HISS run on Ti-Co-Ni-Al compound Ti2Co5NiAl4 (I4/mmm, tetragonal), +0.5% uniaxial strain along [001] (remark: doubtful: the cells may differ in a second way, such as a distortion that only some of them made, so their differences needn't come from the stated change) finished: atomic volume = 12 Å^3/atom
PET-MAD-S 1.6 (machine-learned potential) run on Cu-Zn-Al compound Cu3ZnAl2 (Imma, orthorhombic) finished: atomic volume = 13 Å^3/atom
rVV10 run on beta-SnSe, at 1 GPa finished: atomic volume = 27 Å^3/atom [lab value: SnSe (Fm-3m) at ambient pressure: volume 27.27 Å³/atom (diffraction)]
PBEsol run on copper magnesium chloride Cu2MgCl4 (Aem2, orthorhombic) finished: atomic volume = 22 Å^3/atom
PBEsol run on MgNb2S4 (Pnnm) finished: atomic volume = 18 Å^3/atom
MACE-MPA-0 (machine-learned potential) run on VCr2Mn3 (P4/mmm) finished: atomic volume = 12 Å^3/atom
PBEsol run on Ba2Ca2SbBiSe (I4mm, tetragonal) finished: atomic volume = 36 Å^3/atom
PET-MAD-S 1.6 (machine-learned potential) run on Pt-Cu compound Pt2Cu3 (I4/mmm, tetragonal) finished: atomic volume = 13 Å^3/atom
EAM (force field) run on Fe-Co-Pd compound Fe3Co3Pd2 (P4mm, tetragonal), at 12 GPa finished: atomic volume = 12 Å^3/atom
HSE06 run on Mo-Ni compound MoNi3 (Pmmm, orthorhombic) finished: atomic volume = 12 Å^3/atom [lab value: MoNi3 (Pmmn): volume 11.90 Å³/atom (diffraction)]
r2SCAN run on Ag4TeO5 (I4, tetragonal) finished: atomic volume = 14 Å^3/atom
MACE-MPA-0 (machine-learned potential) run on TiBi2FeO6 (R-3) finished: atomic volume = 13 Å^3/atom
PET-OMAD-S+D3(BJ) (machine-learned potential) run on Na4CdAs2 (R-3m) finished: atomic volume = 26 Å^3/atom
optB88-vdW run on SiSb4S7 (P-3m1, trigonal) finished: atomic volume = 24 Å^3/atom
r2SCAN run on calcium copper oxide Ca3Cu2O5 (Immm, orthorhombic), -1% biaxial strain in the (010) plane finished: atomic volume = 12 Å^3/atom
LDA run on C20H8Cl2Mn2O8S2 (P-1, triclinic) finished: atomic volume = 12 Å^3/atom [lab value: volume 13.38 Å³/atom (133 K, diffraction)]
PET-OMat-S (machine-learned potential) run on CrIr (P4/mmm) finished: atomic volume = 13 Å^3/atom
LDA run on silver indium telluride AgInTe2 (Pca21, orthorhombic) finished: atomic volume = 33 Å^3/atom [lab value: AgInTe2 (I-42d): volume 33.02 Å³/atom (diffraction)]
PET-OMAD-S+D3(BJ) (machine-learned potential) run on ordered WS1.5Se0.5 (R3m, rhombohedral), R3m order with 5% unlike pairs finished: atomic volume = 17 Å^3/atom
SCAN run on barium bismuth hafnium oxide BaBi2HfO6 (R3, rhombohedral) finished: atomic volume = 16 Å^3/atom
HSE06 run on V3BC3 (Imm2, orthorhombic) finished: atomic volume = 8 Å^3/atom
r2SCAN run on RbCuSi2 (P42/mmc) (remark: doubtful: two programs disagree under PBEsol) finished: atomic volume = 41 Å^3/atom
LDA run on ordered Sn0.5Ge0.5 (Pmma, orthorhombic) finished: atomic volume = 28 Å^3/atom
MACE-MPA-0 (machine-learned potential) run on Sr7In3O2 (Cmmm), -1% uniaxial strain along [100] finished: atomic volume = 29 Å^3/atom